With hybrid DFT (HSE06), we obtain for CaCoPtSi2 in I-4m2 a magnetic moment of 0.3 μ_B/atom. Calculations on MnPt7Si2 in I4/mmm (-3% uniaxial strain along [001]) with DFT (r2SCAN) yield a magnetic moment of 0.5 μ_B/atom. Calculations on CrNbO3 in R-3 with WC yield a magnetic moment of 0.5 μ_B/atom. With DFT (LDA), we obtain for TaFeCo4 in F-43m (on the lattice of HfFeCo4) a magnetic moment of 1.0 μ_B/atom. Calculations on C$_4$H$_{16}$Cl$_4$FeN$_2$ in P2$_1$/c (at 1.5 GPa) with r²SCAN+rVV10 yield a magnetic moment of 0.1 μ_B/atom. With HISS, we obtain for SrLaVO4 in Cmmm a magnetic moment of 0.3 μ_B/atom. Calculations on Mn$_2$CoPtNi$_2$ in P4mm with DFT (PBEsol) yield a magnetic moment of 1.5 μ_B/atom. With TM, we obtain for UCu$_2$P$_2$ in P$\bar{3}$m1 a magnetic moment of 0.4 μ_B/atom. Calculations on VSnTiS$_6$ in Cm with r²SCAN+D3(BJ) yield a magnetic moment of 0.1 μ_B/atom. Calculations on MnPtGe in P63/mmc with v2-sregTM yield a magnetic moment of 1.2 μ_B/atom. When MnPtGe (P-62c) is measured, the saturation moment per atom is 1.1 μB (powder, 1.8 K, SQUID magnetometry). With DFT (r2SCAN), we obtain for WCr$_2$PtC in P4/mmm (+0.5% biaxial strain in the (001) plane) a magnetic moment of 0.0 μ_B/atom. With TM, we obtain for CrFePt2 in Pmm2, orthorhombic (remark: not the ground state; doubtful) a magnetic moment of 0.5 μ_B/atom. With DFT (r2SCAN), we obtain for CaCoSb$_2$ in P4/nmm (at 8 GPa) a magnetic moment of 0.2 μ_B/atom. With DFT (r2SCAN), we obtain for Co$_2$Pt$_2$Cu$_3$ in C2/m (+1.5% biaxial strain in the (001) plane, other dimensions held) a magnetic moment of 0.6 μ_B/atom. Calculations on PtNi$_7$ in P$\bar{6}$m2 with hybrid DFT (HSE06) (remark: doubtful: the cells may be in different spin or electronic states, so their differences needn't come from the stated change) yield a magnetic moment of 0.8 μ_B/atom. Calculations on HfVO$_4$ in P$\bar{4}$2$_1$m with HSEsol yield a magnetic moment of 0.2 μ_B/atom. With hybrid DFT (HSE06), we obtain for Zr$_3$Co$_3$Zn$_2$Hg in Amm2 (Pm order with 50% unlike pairs) a magnetic moment of 0.4 μ_B/atom. Calculations on Fe3Sn2 in R-3m (at 4.5 GPa) with mBEEF yield a magnetic moment of 1.3 μ_B/atom. In the lab, Fe3Sn2 (R-3m) at ambient pressure shows a net moment of 1.18 μB/atom (roughly, at 5 K). Calculations on PdNO2F6 in Cmmm with rev-vdW-DF2 yield a magnetic moment of 0.1 μ_B/atom. Calculations on CoPt$_2$ in I4/mmm (on the lattice of CoCu2) with DFT (r2SCAN) yield a magnetic moment of 0.8 μ_B/atom. Calculations on LiMnAu$_2$ in Fm$\bar{3}$m (spins parallel) with DFT (LDA) yield a magnetic moment of 1.0 μ_B/atom. With SCAN, we obtain for MnO in Cm (at 8 GPa) a magnetic moment of 0.0 μ_B/atom. Calculations on UCo2In in Fm-3m with DFT (LDA) yield a magnetic moment of 0.1 μ_B/atom. With hybrid DFT (HSE06), we obtain for NiPtO3 in R-3 a magnetic moment of 0.0 μ_B/atom.